## monoclinic Zr2Pt2Ga in #15, (100) facet, 4.4 Å film
r²SCAN+SOC results
computed bandgap: 0.00 eV

## trigonal WAlO4 in #164
DFT-PBEsol results
volume per atom: 15.1 Å³/atom
experiment: WAlO4 (C2/m): volume = 9.78 Å³/atom (diffraction)

## W in Im-3m
PET-MAD-S 1.6 (machine-learned potential) results
bulk modulus B_0: 234 GPa
experiment: bulk modulus = 299 GPa (single crystal, from elastic constants)

## ordered Zr0.5Ti0.5SeTe, 2D slab
r²SCAN-L results
electron work function: 5.06 eV

## AuSnSb2 in I-42d, neutral Sb vacancy, 32-atom cell
DFT-PBEsol results
average DOS within approximately ±0.4 eV of the Fermi level: 0.509 states/eV per atom

## monoclinic Ti2Co3Ir2Pt in #12
DFT-PBEsol results
bulk modulus B_0: 273 GPa

## monoclinic LaBiO4 in #14, Hf incorporated on the Bi sublattice (Hf_Bi), 1 in 4
r²SCANh results
computed width of the largest electronic gap close to E_F: 2.017 eV
computed energy of the lowest unoccupied state relative to the highest occupied state: 1.407 eV
total magnetization of the cell: 1 Bohr magnetons
largest single-site spin moment (m_max): 0.742 Bohr magnetons

## La2Ti2O7 in C2/m, (110) surface, 5.8 Å film
r²SCAN+rVV10 results
valence band maximum below the vacuum level: 6.30 eV

## 1T-TaS2
rev-vdW-DF2 results
average DOS within approximately ±0.2 eV of the Fermi level: 0.501 states/eV per atom
mean Fermi speed: 5.249 10⁵ m/s

## trigonal Ba5Ta3NbO15 in #156
DFT-PBEsol results
electron effective mass: 0.84 m_0

## orthorhombic WCoPt2 in #63
EAM (force field) results
maximum phonon frequency at Γ (simulation cell): 219.4 cm-1
mixing energy relative to WCo3 and WPt3 in the P63/mmc structure: -89.11 meV per atom

## orthorhombic Sc3Ni4Ge2Si2 in #71, neutral Si antisite on the Ge site (Si_Ge), 33-atom cell
DFT-PBEsol results
average DOS within approximately ±0.4 eV of the Fermi level: 0.525 states/eV per atom

## Hg2Zn3Te5 in Cm, neutral Hg-on-Te antisite (site 3 of 5), 30-atom cell, from the pure elements
PET-OMAD-S (machine-learned potential) results
formation energy E_f: 2.49 eV

## Ga6AsSb5 in C2, neutral Sb-on-Ga antisite (site 3 of 3), 36-atom cell
DFT-PBEsol results
computed energy of the lowest unoccupied state relative to the highest occupied state: 0.000 eV

## monoclinic In8Sn3 in #12, (100) facet, 5.1 Å film
DFT-HSE06 results
average DOS within approximately ±0.2 eV of the Fermi level: 0.468 states/eV per atom

## avogadrite (KBF4) in #62, (100) facet, 4.3 Å film
rev-vdW-DF2 results
computed minimum direct energy gap: 7.325 eV

## Sr2SnO4 in P42/ncm
TPSSh results
computed width of the largest electronic gap close to E_F: 4.046 eV
computed energy of the lowest unoccupied state relative to the highest occupied state: 4.046 eV
experiment: Sr2SnO4 (Cmce): optical gap = 4.6 eV (roughly, at an unstated temperature, by optical absorption)

## orthorhombic ScZnSn in #62, neutral Sn-site vacancy (V_Sn), 24-atom cell
DFT-r2SCAN results
average DOS within approximately ±0.4 eV of the Fermi level: 0.514 states/eV per atom

## orthorhombic BaCu2Si in #59, (100) facet, 12.5 Å film
vdW-DF3-opt2 results
surface energy per unit area: 0.97 J m-2

## rhombohedral HfNbV2C4 in #160, Mn incorporated on the vanadium sublattice (Mn_V) (site 1 of 4), 25% Mn
DFT-PBEsol results
remark: doubtful
total magnetization of the cell: 1.846 Bohr magnetons

## BaLaTe2 in R-3m, (10-10) surface, 6.7 Å film
DFT-HSE06 results
electron work function: 2.94 eV

## YAlO3 in Pnma, H substituting for O (5-fold site), 4.17% H
DFT (LDA) results
total magnetization of the cell: 1 Bohr magnetons
largest single-site spin moment (m_max): 0.194 Bohr magnetons

## Sr4Pb4S4Te3Se in R3m
OFR2 results
computed bandgap: 1.81 eV

## 6H-Ba4Ta2O9 in #176, In incorporated on the Ta sublattice (In_Ta), 1 in 4
BEEF-vdW results
total magnetization of the cell: 2 Bohr magnetons
largest single-site spin moment (m_max): 0.423 Bohr magnetons

## tetragonal MgY2Se3 in #139, (100) facet, 7.9 Å film
r²SCAN+SOC results
electron work function: 3.13 eV

## tetragonal TiNb2 in #139, (101) facet, 12.4 Å film
DFT (LDA) results
average DOS within approximately ±0.2 eV of the Fermi level: 1.259 states/eV per atom

## monoclinic ordered Ga0.625Al0.375Sb in #8, Si incorporated on the Al sublattice (Si_Al) (site 2 of 3), 1 in 6
DFT-HSE06 results
computed width of the largest electronic gap close to E_F: 0.524 eV
computed energy of the lowest unoccupied state relative to the highest occupied state: 0.000 eV

## hexagonal TiNbGaC in #186
DFT (LDA) results
E_form: -0.77 eV atom⁻¹

## Hf3RhCo2 in P4/mmm
N12 results
average DOS within approximately ±0.2 eV of the Fermi level: 1.072 states/eV per atom
spin polarization near the Fermi level: -14.07 %
largest single-site spin moment (m_max): 0.717 Bohr magnetons

## NiTa2O6 in P42/mnm, Ag substituting for Ta, 25% Ag
DD-RSH-CAM results
computed energy of the lowest unoccupied state relative to the highest occupied state: 1.421 eV
total magnetization of the cell: 2 Bohr magnetons
largest single-site spin moment (m_max): 1.147 Bohr magnetons

## ZrNbGa in I4/mmm, (100) surface, 9.6 Å film
r²SCAN+SOC results
average DOS within approximately ±0.2 eV of the Fermi level: 0.986 states/eV per atom

## tetragonal K2HF in #123, Ba incorporated on the K sublattice (Ba_K) (next to 4 F and 2 H), 1 in 16
DFT (LDA) results
remark: doubtful: it includes the strain energy of another functional's geometry
energy of substitution: 0.85 eV